Calculated properties

PdSiS4 (C2/m) by r²SCAN+D3(BJ) (remark: without LO-TO splitting) → highest zone-center phonon 456 cm-1
wurtzite gallium arsenide, +4.5% [0001]/[11-20] shear strain by HSE (remark: without LO-TO splitting) → highest zone-center phonon 269 cm-1 [lab value: GaAs (P63mc): highest zone-centre phonon 267 cm⁻¹ (nanostructure, Raman scattering at room temperature)]
CdZn2SSe2 (Cm) by PET-MAD-S 1.6 (machine-learned potential) (remark: without LO-TO splitting) → highest zone-center phonon 293 cm-1
NaAg3ZrS4 (P-43m) by GGA-PBEsol (remark: without LO-TO splitting) → highest zone-center phonon 373 cm-1
TiTaMo2 (F-43m) by r²SCAN (remark: without LO-TO splitting) → highest zone-center phonon 267 cm-1
TaNiAl (Imma), cell parameters taken from TaAgAl by HSE (remark: without LO-TO splitting) → highest zone-center phonon 427 cm-1
wurtzite boron phosphide, +0.75% isotropic strain within the (11-20) plane by r²SCAN (remark: without LO-TO splitting) → highest zone-center phonon 810 cm-1 [lab value: unstrained BP (zinc blende, F-43m): highest zone-centre phonon 794 cm⁻¹ (300 K, Raman scattering)]
CdZn3SeTe3 (Amm2) by GGA-PBEsol (remark: without LO-TO splitting) → highest zone-center phonon 182 cm-1
Nb3Mo2Co (P4/mmm) by r²SCAN (remark: without LO-TO splitting) → highest zone-center phonon 253 cm-1
Cd3ZnO4 (P-43m), -0.5% isotropic strain within the (110) plane by r²SCAN (remark: without LO-TO splitting) → highest zone-center phonon 510 cm-1
MgAg2GeS4 (I-42m) by GGA-PBEsol (remark: without LO-TO splitting) → highest zone-center phonon 363 cm-1
ZrAl2Mn3 (P4/mmm) by GGA-PBEsol (remark: doubtful: it relaxed to a cell whose proportions differ from the given one's by over 8%; without LO-TO splitting) → highest zone-center phonon 310 cm-1
Au2AgZn (P4/mmm) by r²SCAN (remark: without LO-TO splitting) → highest zone-center phonon 169 cm-1
RbKSeS (P3m1) by MACE-MPA-0 (machine-learned potential) (remark: without LO-TO splitting) → highest zone-center phonon 334 cm-1
Ir6SiGe (I-42m), +1.5% uniaxial strain along [001] by HSE (remark: without LO-TO splitting) → highest zone-center phonon 399 cm-1
Ca2PdAu (Fm-3m) by PET-OMat-S (machine-learned potential) (remark: without LO-TO splitting) → highest zone-center phonon 202 cm-1